According to r2SCAN, rhombohedral Sr<sub>4</sub>RuO<sub>6</sub> in R-3c has a magnetic moment of 0.00 Bohr magnetons per atom. At the r²SCAN0 level, rhombohedral Ba<sub>24</sub>Sr<sub>7</sub>PbO<sub>32</sub> in R3m shows an E<sub>form</sub> of -2.72 eV atom⁻¹. According to r²SCAN+rVV10, rhombohedral ZnPbBiSb(02-21) in R3m has a specific surface energy of 0.51 J m⁻². At the HSE06 level, hexagonal Bi<sub>2</sub>Ge<sub>3</sub>O<sub>9</sub> in P6<sub>3</sub>/m shows a magnetic moment of 0.00 Bohr magnetons per atom. At the r²SCANh level, gudmundite (FeSbS) shows an E<sub>form</sub> of -0.12 eV atom⁻¹. According to r²SCAN+rVV10, orthorhombic Ba<sub>3</sub>B<sub>2</sub>N<sub>4</sub>(011) in P2<sub>1</sub>2<sub>1</sub>2<sub>1</sub> has a specific surface energy of 0.74 J m⁻². At the HSE06 level, monoclinic ZrVO<sub>4</sub> in P2/c shows a V/N of 10.3 Å³ per atom. According to r2SCAN, HfNiSn half-Heusler has a V/N of 18.6 Å³ per atom. Experimentally, it has a volume of 18.76 Å³/atom (diffraction).